According to PET-MAD-S 1.6 (machine-learned potential), Zn$_{3}$S$_{2}$Se [Cm, monoclinic] (-1.6% uniaxial strain parallel to [100]) has a volume per atom of 20.5 Å³ per atom.

According to DFT (PBE), Ag$_{4}$GeSiSb$_{4}$ [Amm2, orthorhombic] has a volume per atom of 24.9 Å³ per atom.

At the DFT (PBE) level, NbTaC$_{2}$ [Cm, monoclinic] shows a volume per atom of 11.6 Å³ per atom.

At the DFT (PBEsol) level, ZnMgNa$_{2}$As$_{2}$ [P$\bar{4}$m2, tetragonal] ((001) biaxial strain, ε = +2%) shows a volume per atom of 21.7 Å³ per atom.

According to DFT (PBE), SnC2Si9 [P3] (-1% biaxial strain in the (0001) plane) has a volume per atom of 17.2 Å³ per atom.

At the PET-MAD-S 1.6 (machine-learned potential) level, Mo$_{3}$ZrN$_{4}$ [P$\bar{3}$m1, trigonal] (P3m1 ordered phase, 12% dissimilar pairs) shows a volume per atom of 10.6 Å³ per atom.

Experimentally, unstrained CaBa2B2O6 (C2/m) has a volume of 13.76 Å³/atom (diffraction). According to PET-OMAD-S (machine-learned potential), CaBa$_{2}$B$_{2}$O$_{6}$ [C2/m, monoclinic] ((001) biaxial strain, ε = -2%) has a volume per atom of 13.4 Å³ per atom.

According to DFT (PBEsol), MgCd$_{2}$BeSe$_{4}$ [Pmm2, orthorhombic] has a volume per atom of 24.5 Å³ per atom.

In experiments on HgCl (I4/mmm), the volume is 27.35 Å³/atom (diffraction). At the DFT-LDA level, mercury monochloride [I4/mmm, tetragonal] shows a volume per atom of 25.0 Å³ per atom.

As measured, CdHgO2 (C2/m) has a volume of 15.04 Å³/atom (diffraction). According to DFT (PBEsol), CdHgO$_{2}$ [R3m, rhombohedral] has a volume per atom of 17.0 Å³ per atom.

At the PBE+D3(BJ) level, WVS₂Te₂ [P-6m2] shows a volume per atom of 20.1 Å³ per atom.

At the PET-OMAD-S (machine-learned potential) level, Ga2AlAs3 [Imm2] (+1.5% biaxial strain in the (001) plane) shows a volume per atom of 23.1 Å³ per atom.

At the MACE-MPA-0 (machine-learned potential) level, CdLi$_{2}$SiSe$_{4}$ [I$\bar{4}$, tetragonal] shows a volume per atom of 25.0 Å³ per atom.

At the DFT (PBE) level, Sn$_{2}$InCuO$_{6}$ [R3, rhombohedral] shows a volume per atom of 13.0 Å³ per atom.

At the DFT (PBE) level, Ni$_{2}$PrAsP [P4/nmm, tetragonal] shows a volume per atom of 16.1 Å³ per atom.

Experiment gives unstrained HfO2 (P21/c) a volume of 11.53 Å³/atom (diffraction). At the DFT (PBE) level, rutile hafnium(IV) oxide [P4$_{2}$/mnm, tetragonal] ((001) biaxial strain, ε = +2.4%) shows a volume per atom of 13.1 Å³ per atom.